{"compound": "B4 MgO", "system": "lattice parameters set to ZnO values", "observed": "unstrained MgO (rocksalt, Fm-3m): band gap = 7.5 eV (direct)", "method": "HSE", "calculated lowest direct band-gap energy E_dir [eV]": 5.309}
{"compound": "HfY2GeO7", "space_group": "Cm", "system": "uniaxial strain ∥ [010]: +1.6%, transverse dimensions constant", "method": "SevenNet-0 (machine-learned potential)", "E_strained − E_unstrained [meV/atom]": 1.593, "uniaxial tensile stress (negative in compression) [GPa]": 2.066}
{"compound": "MgKCsSe2", "space_group": "P-4m2", "system": "lattice parameters set to CsKMgTe2 values", "method": "GGA-PBEsol", "remark": "without LO-TO splitting", "maximum zone-center phonon frequency (no LO-TO splitting) [cm⁻¹]": 208}
{"compound": "Al2BeS4", "system": "freestanding sheet", "method": "SCAN", "electron affinity [eV]": 3.16}
{"compound": "ordered InAs0.25Sb0.75", "space_group": "Cm", "method": "GGA-PBEsol", "formation enthalpy [eV per atom]": -0.09}
{"compound": "Ag5FBr4", "space_group": "I4/mmm", "method": "GFN1-xTB (tight binding)", "minimum optical phonon frequency ω_min at the Γ point (imaginary modes negative) [cm⁻¹]": -47.64}
{"compound": "ordered Si0.5Ge0.5", "space_group": "Pmma", "system": "+3% equibiaxial strain in (010)", "observed": "Si0.5Ge0.5 (diamond-type random alloy, Fd-3m): highest zone-centre phonon = 490 cm⁻¹ (film, 300 K, Raman scattering)", "method": "Tersoff (force field)", "remark": "without LO-TO splitting", "maximum zone-center phonon frequency (no LO-TO splitting) [cm⁻¹]": 464}
{"compound": "In3Ga5N8", "space_group": "Pm", "system": "+1.5% biaxial strain in the (001) plane, other dimensions held", "method": "PW91", "calculated bandgap [eV]": 0.50}
{"compound": "ScB4Al3N8", "space_group": "Pm", "method": "mBJ", "me* [m_e]": 1.47}
{"compound": "TiO2", "space_group": "Pnma", "system": "+0.75% [100]/[010] shear strain", "observed": "unstrained TiO2 (phase not stated): band gap = 3.2 eV (bulk)", "method": "r²SCAN", "calculated bandgap [eV]": 3.55}
{"compound": "Ba2SiGeF12", "space_group": "C2/m", "method": "GGA-PBEsol", "hole conductivity effective mass (directional harmonic mean) [m_e]": 3.457}
{"compound": "KRbAu2O4", "space_group": "Amm2", "system": "-2% biaxial strain in the (001) plane", "method": "PBE+D3", "remark": "doubtful: it relaxed to a cell whose proportions differ from the given one's by over 8%", "calculated bandgap [eV]": 1.22}
{"compound": "ordered Ge0.1875Si0.8125", "space_group": "Pm", "system": "+1.5% equibiaxial strain in (001)", "method": "PBE0@PBE", "calculated lowest direct band-gap energy E_dir [eV]": 1.769}
{"compound": "ferroelectric LiTaO3", "space_group": "R3c", "observed": "volume = 10.56 Å³/atom (diffraction)", "method": "GGA-PBEsol", "volume [Å³ per atom]": 10.5}
{"compound": "wurtzite AlSb", "space_group": "P63mc", "system": "-1.5% biaxial strain in the (0001) plane", "method": "MACE-MPA-0+D3(BJ) (machine-learned potential)", "E_strained − E_unstrained [meV/atom]": 4.701, "half-trace of the in-plane stress tensor (compression negative) [GPa]": -1.765}
{"compound": "Ba2SnZrO6", "space_group": "P4/mmm", "method": "GGA-PBEsol", "GH [GPa]": 97.46, "VRH-averaged elastic modulus E [GPa]": 242.3, "C11 [GPa]": 299.3, "C12 [GPa]": 83.11, "C13 [GPa]": 85.79}